Simulation summary

With LDA, we obtain for niobium molybdenum nitride (NbMoN) (P4/nmm) an atomic volume of 12.1 Å3/atom. Calculations on yttrium palladium telluride (Y₂PdTe) (R-3m) with PBEsol yield an atomic volume of 26.0 Å3/atom. With r2SCAN, we obtain for Sn₂C₃Si₃ (Cmm2) an atomic volume of 15.9 Å3/atom. With SG4, we obtain for Cu9SnRh2 (Immm) an atomic volume of 12.6 Å3/atom. Calculations on intermetallic Sc₃Au₂Pt (P4/mmm) with PBEsol yield an atomic volume of 18.4 Å3/atom. Calculations on In₅N₃As₂ (R3m) with PBEsol yield an atomic volume of 19.9 Å3/atom. With PET-MAD-S 1.6 (machine-learned potential), we obtain for KCdF2Br (P4/mmm) an atomic volume of 21.8 Å3/atom. Calculations on cesium silver bromide (CsAgBr₂) (P4/nmm) with r2SCAN yield an atomic volume of 36.1 Å3/atom. Experiment gives CsAgBr2 (Cmcm) a volume of 33.86 Å³/atom (diffraction). Calculations on TlAlF4 (P4/mmm) with BEEF-vdW yield an atomic volume of 15.2 Å3/atom. In the lab, it shows a volume of 13.87 Å³/atom (diffraction). With PET-OMat-S (machine-learned potential), we obtain for ordered Ta₀.₅Nb₀.₅ (Cmme) an atomic volume of 18.3 Å3/atom. Calculations on ZrTiNiSi3 (Amm2) with PBEsol yield an atomic volume of 14.8 Å3/atom. With PBEsol, we obtain for titanium vanadium silicide (TiVSi₂) (Pmc2₁) an atomic volume of 13.7 Å3/atom. Calculations on La3LuAg4O4 (I4mm) with MACE-MPA-0 (machine-learned potential) yield an atomic volume of 20.4 Å3/atom. Calculations on VCrNi8 (P4/m) (+2.4% biaxial strain in the (001) plane) with mBEEF yield an atomic volume of 10.7 Å3/atom. Calculations on intermetallic HfV₄Mo₃ (P4/mmm) with r2SCAN yield an atomic volume of 15.0 Å3/atom. With r2SCAN, we obtain for ordered In₀.₅Al₀.₅P (P-4m2) (at 1.5 gigapascals) an atomic volume of 22.6 Å3/atom.